HSE06@PBE predicts that SrCl2 (No. 136) (on the lattice of CaCl2) has a calculated band gap of 7.07 eV. In experiments on unstrained SrCl2 (Fm-3m), the band gap is 7.5 eV (Cl K and L2).

PET-OMAD-S (machine-learned potential) predicts that pyrite-type CdS2 has a V/N of 20.7 Å³ per atom.

MEAM (force field) predicts that FePt3 (No. 123) (-0.8% uniaxial strain along [001]) has a V/N of 14.2 Å³ per atom. In experiments on unstrained FePt3 (Pm-3m), the volume is 14.42 Å³/atom (diffraction).

PET-OMat-S (machine-learned potential) gives AgCrS2 (No. 160) (-1% biaxial strain in the (0001) plane) a min. optical phonon freq. at Γ (imag. as negative) of 29.01 cm^-1.

r²SCAN predicts that W3Ge2Si4 (Cm) (at 4 GPa) has a distance from Si to its farthest first-shell neighbor of 2.690 Å and a volume change of -1.758 %.

PBE predicts that tetrataenite (NiFe) has a net spin moment of 1.64 μ_B/atom. Measurements on Fe0.5Ni0.5 (alloy, Fm-3m) find a saturation moment per atom of 1.69 μB (experimental value quoted from Swartzendruber et al.).

GFN1-xTB (tight binding) predicts that ZrSi5N8 (No. 166) has a bulk elastic modulus of 227 GPa.

LDA predicts that AuCu5Cl6 (P3m1) has an effective mass of electrons of 0.26 mₑ.

PBEsol gives Ga2AsBi (No. 115) a volumetric mass density of 6.520 g/cc, an average nearest-neighbor distance ⟨d_NN⟩ of 2.556 Å, an a of 4.232 Å, a lattice constant c of 6.020 Å and an average Bi-site bond length (4 nearest neighbors) of 2.686 Å.

PBEsol predicts that Ti2IrPtSi4 (No. 6) has a volumetric mass density of 8.713 g/cc, an average nearest-neighbor distance ⟨d_NN⟩ of 2.393 Å, an a of 4.646 Å, a unit-cell edge length b of 3.810 Å, a lattice constant c of 6.410 Å and a cell angle beta (conventional cell) of 91.02 degrees.

PET-MAD-S 1.6 (machine-learned potential) predicts that RbMgF3 (No. 221) (on the lattice of KMgF3) has a bulk elastic modulus of 102 GPa.

SevenNet-l3i5 (machine-learned potential) predicts that BaHfZn2 (No. 123) (remark: doubtful: it relaxed to a cell whose proportions differ from the given one's by over 8%) has a formation energy from the elements of -0.02 eV/atom.